Simulation summary

Calculations on Cr₈Co₆PdPt (space group P2/m) with SevenNet-l3i5 (machine-learned potential) (remark: doubtful: it relaxed to a cell whose proportions differ from the given one's by over 8%) yield an average volume per atom of 12 Å3/atom.
Calculations on Mo₄AuGeC₂ (space group P6̄m2) (-2.4% uniaxial deformation along [112̄0]) with HSE06 hybrid DFT yield a calculated energy band gap of 0.0 eV.
Calculations on Ir₄As₄TeS₃ (space group R3) with MACE-MPA-0+D3(BJ) (machine-learned potential) yield a lowest optical phonon frequency at Γ (imaginary shown as negative) of 105.9 1/cm.
Calculations on MgAl2O4 (space group Cmcm) with DFT-LDA yield a calculated direct gap Eg,dir of 5.115 eV.
With TM, we obtain for Li₂CeN₂ (space group P3̄m1) a mh* (harmonic average over directions) of 0.988 mₑ.
With SevenNet-0 (machine-learned potential), we obtain for BaLaAuTe3 (space group Cmcm) (remark: without LO-TO splitting) a top zone-centre optical mode of 116 1/cm.
With rev-vdW-DF2, we obtain for SiSeS (space group Pbcm) (ordered, space group Pbcm, 67% unlike pairs) a total energy minus that of the Pbcm configuration in which 33% of pairs are unlike of 2.117 meV/atom.
Calculations on Pt₅NiGe₃ (space group Amm2) (under 12 GPa pressure) with r2SCAN meta-GGA yield an average volume per atom of 14 Å3/atom.
Calculations on VTaFe₄ (space group F4̄3m) with SevenNet-0 (machine-learned potential) (remark: without LO-TO splitting) yield a top zone-centre optical mode of 334 1/cm.
With r2SCAN meta-GGA, we obtain for MnReB₈ (space group P2/m) (same cell size and shape as MnFeB₈) an aggregate compressional wave velocity VP of 10.07 km s⁻¹, a polycrystalline transverse sound velocity of 6.051 km s⁻¹ and a Debye temperature from elastic wave velocities of 1034 K.
In the lab, VS (P63/mmc) shows a volume of 14.21 Å³/atom (diffraction). With r2SCAN meta-GGA, we obtain for VS (space group P6₃mc) an average volume per atom of 21 Å3/atom.
Calculations on Cd2SnGeP2Sb2 (space group C2) (on the lattice of Cd2SnGeP2As2) with r2SCAN meta-GGA yield a ⟨dNN⟩ of 2.436 angstrom and a mean bond length between the Sb site and its 4 nearest neighbours of 2.659 angstrom.
Calculations on FrK₂NbO₄ (space group I4̄2m) (+4.5% [110]/[001] shear strain) with rVV10 yield a calculated direct gap Eg,dir of 3.298 eV.
Calculations on Co₆PdRu (space group Pmm2) with PET-OMat-S (machine-learned potential) yield a Hill-averaged shear modulus GH of 94.91 GPa, a modulus of elasticity (Hill average) of 243.2 GPa, a Poisson's ratio from the Hill-averaged bulk and shear moduli of 0.281, an aggregate compressional wave velocity VP of 5.653 km s⁻¹, a polycrystalline transverse sound velocity of 3.120 km s⁻¹ and a Debye temperature from elastic wave velocities of 452.8 K.
Calculations on Y₃ZrO (space group Pm3̄m) with LAK yield a heat of formation of -1.1 eV/atom.
With r2SCAN meta-GGA, we obtain for UPdAs2 (space group P4/nmm) (remark: doubtful) a second-order elastic constant C44 of 56.41 GPa, a Poisson's ratio from the Hill-averaged bulk and shear moduli of 0.320, an aggregate compressional wave velocity VP of 3.958 km s⁻¹, a polycrystalline transverse sound velocity of 2.035 km s⁻¹ and a Debye temperature from elastic wave velocities of 252.8 K.
Calculations on 2H-Si₀.₅Ge₀.₅ with DFT-LDA yield an average volume per atom of 21 Å3/atom.
Calculations on Pd₃NiCu₂ (space group P4/mmm) with DFT-LDA yield a calculated energy band gap of 0.0 eV.
With MACE-MPA-0 (machine-learned potential), we obtain for Zr2CoN2 (space group I4/mmm) a second-order elastic constant C44 of 89.95 GPa, a Poisson's ratio from the Hill-averaged bulk and shear moduli of 0.293, an aggregate compressional wave velocity VP of 7.232 km s⁻¹, a polycrystalline transverse sound velocity of 3.910 km s⁻¹ and a Debye temperature from elastic wave velocities of 564.0 K.
Calculations on Pb₂KCuS₂F₂ (space group P4̄m2) with GGA-PBEsol (remark: doubtful) yield a mh* (harmonic average over directions) of 1.103 mₑ.
Calculations on Au2GaPb2 (space group Cmc21) with HSEsol yield a density of electronic states g(E) within roughly 0.2 eV on either side of the Fermi level of 0.239 states/eV per atom.
Calculations on Ba3SiAlSn2 (space group Imm2) with r2SCAN meta-GGA yield a heat of formation of -0.6 eV/atom.
Calculations on Rb₃K₂CuAsP (space group R3m) with r2SCAN meta-GGA yield an average volume per atom of 32 Å3/atom.
With GGA-PBEsol, we obtain for IrCuAl2 (space group Cmme) (at 3 GPa) a density of electronic states g(E) within roughly 0.2 eV on either side of the Fermi level of 0.081 states/eV per atom.